DFT results

When AuAlSe2O8 (C2/m) is calculated with r2SCAN, the mass density is 4.750 g/cc, the mean distance to the closest neighbouring atom is 1.693 Å, the a-axis lattice constant is 8.461 Å, the b is 5.279 Å, the unit-cell parameter c is 8.113 Å and the β angle of the conventional unit cell is 100.3 °.
We ran r2SCAN on Ca2AuSb (Fm-3m) and found that its mass density is 6.281 g/cc, its mean distance to the closest neighbouring atom is 3.247 Å, its a-axis lattice constant is 7.500 Å and its mean Ca-site bond distance (CN = 8) is 3.247 Å.
When MgPd2Ag3 (P6/mmm) is calculated with r2SCAN, the mass density is 8.349 g/cc, the mean distance to the closest neighbouring atom is 2.750 Å, the a-axis lattice constant is 5.278 Å, the unit-cell parameter c is 4.622 Å and the mean Ag-site bond distance (CN = 8) is 2.704 Å.
When CaSO4 (calcium sulphate) (Cmcm) is calculated with r2SCAN, the mass density is 2.731 g/cc, the mean distance to the closest neighbouring atom is 1.615 Å, the a-axis lattice constant is 5.346 Å, the b is 8.185 Å, the unit-cell parameter c is 7.566 Å and the mean Ca-site bond distance (CN = 6) is 2.374 Å. Experiment gives CaSO4 (Cmcm) a density of 2.96 g/cm³ (anhydrous) and a = 6.998, b = 6.245, c = 7.006 Å (diffraction, on the paper's own axes).